Calculated properties

As measured, unstrained CdTe (F-43m) has a volume of 34.01 Å³/atom (diffraction). We ran SevenNet-l3i5 (machine-learned potential) on B1 cadmium telluride (-0.5% biaxial strain parallel to (001)) and found that its volume is 28.7 Å³ per atom.

We ran DFT-PBE on SnSi3C2Ge2 (Cm) (+2% uniaxial strain along [100]) and found that its longest distance from Si to its first shell of neighbours is 2.078 Å and its mean transverse strain is -0.335 %.

When CrInBr3 (No. 14) (-1.5% biaxial strain parallel to (001)) is calculated with DFT (LDA), the theoretical band gap is 0.15 eV.

Experiment gives FeSi (cubic FeSi (B20), P213) at ambient pressure a smallest direct gap of 0.07 eV (single crystal, 7 K, spectroscopic ellipsometry). When naquite (iron monosilicide) (pressurized to 8 GPa) is calculated with GW (G₀W₀@PBE) (remark: doubtful: the step to a band edge, which was taken from another method's bands, may not hold here), the theoretical smallest direct gap is 0.192 eV.